hexagonal NbAuS₂ in P6̄m2; GGA-PBE; density 7.75 g/cm³; energy above competing phases -35 meV/atom; cohesive energy 4.87 eV/atom; states at Fermi level 0.10 per eV per atom
tetragonal Ag₂BaGe₂ in I4/mmm; GGA-PBE; net magnetic moment 0.0 μB per atom
hexagonal CuSrSb in P6₃/mmc; HSE; calculated least direct gap 0.99 eV
tetragonal BiCaCs in P4/nmm, Hᵢ; r2SCAN+rVV10, against HSE06's band edges; defect's donor level, below the conduction-band bottom 0.84 eV; interstitial hydrogen's acceptor level above the valence-band top 0.94 eV; defect's deepest level, from the nearer band edge 0.81 eV
LiPbF3 in Pm-3m; HSE; calculated least direct gap 5.27 eV
orthorhombic PdLu in Pnma; r²SCAN; volume 21 Å³ per atom [experiment: PdLu (Pm-3m): volume 20.04 Å³/atom (diffraction)]
tetragonal NaTe₂O₄Cl in P4/mmm, (001) face; r2SCAN+rVV10; semilocal ionisation energy 7.38 eV; semilocal electron affinity 6.87 eV
tetragonal Pt₂IrTi in P4/nmm; r²SCAN; net magnetic moment 0.0 μB per atom
KN3 in R-3m; r2SCAN+rVV10; volume 20 Å³ per atom [experiment: KN3 (I4/mcm): volume 16.62 Å³/atom (diffraction)]
tetragonal ZnPb₃BaF₁₀ in I4mm; r²SCAN; volume 16 Å³ per atom
rhombohedral Ni₄CsS₄ in R3̄m; GGA-PBE; formation energy -0.5 eV per atom
monoclinic Al₂ZnLi₂O₅ in C2/m; r²SCAN; formation energy -2.7 eV per atom
inverse perovskite InCe₃N; GGA-PBE; density 7.59 g/cm³; energy above competing phases -86 meV/atom; cohesive energy 4.96 eV/atom; states at Fermi level 1.12 per eV per atom
monoclinic tungsten diarsenide (WAs₂) in C2/m, (101̄) face; r²SCAN; surface energy 0.9 J/m²
tetragonal Hg₂Na₄K₂O₅ in I4/mmm; r²SCAN; net magnetic moment 0.0 μB per atom
trigonal Al₄AcBaH in P3m1; r²SCAN; net magnetic moment 0.0 μB per atom
cubic perovskite NiCaH₃, (211) face, no spin; r2SCAN+rVV10; surface energy 1.2 J/m²
cubic tantalum (Ta) in Im3̄m, (110) face; r²SCAN; work function 4.8 eV [experiment: work function 4.8 eV (single crystal, (110) face, linear temperature fit extrapolated to 0 K, thermionic emission)]
Ac3Au2Si2 in Immm; r²SCAN; calculated band gap 0.0 eV
trigonal Sr₂H₃Br in P3̄m1; r²SCAN; calculated band gap 2.6 eV
rhombohedral NbGaN₂ in R3m; HSE06+D3; volume 11 Å³ per atom
rhombohedral Pt₂ScPr₂ in R3̄; the free ion's multiplets; free f ion's effective moment at 300 K 3.6 μB
Lu3InS6 in R3; r²SCAN; net magnetic moment 0.0 μB per atom
orthorhombic Cu₃BrCl₂ in Imm2; r²SCAN; net magnetic moment 0.0 μB per atom
trigonal Mg₂BaI₆ in P3̄1m, (101̄1) face; r2SCAN+rVV10; surface energy 0.1 J/m²
AcPt2Ge2 in I4/mmm, (103) surface; r²SCAN; surface energy 1.1 J/m²
orthorhombic Ga₅Ge₃Te₄ in Pmn2₁; r2SCAN+rVV10; net magnetic moment 0.0 μB per atom
tetragonal GaLiGeO₄ in P4₁22; r2SCAN+rVV10; hole mass in the heaviest direction 4.87 mₑ; holes' distance to the next band at their edge 0.18 eV; electrons' least distance to the next band, among the states near their edge 1.55 eV
ScNb9 in P4/mmm; GGA-PBE; volume 19 Å³ per atom
Zn-doped GaAs (10^18.65 cm⁻³) grown at 900 °C with an anion share of 0.5; HSE (33% exact exchange) defect and phase energies with PBEsol corrections in mass action; supersaturation -0.696 eV
tetragonal CaKSb in P4/nmm; r2SCAN+rVV10; net magnetic moment 0.0 μB per atom
tetragonal BiAuPd₆ in P4/mmm, (112) face; RPBE; adsorption energy of O by RPBE 1.81 eV; adsorption energy of OH by RPBE 0.84 eV; adsorption energy of O less that of OH by RPBE 0.98 eV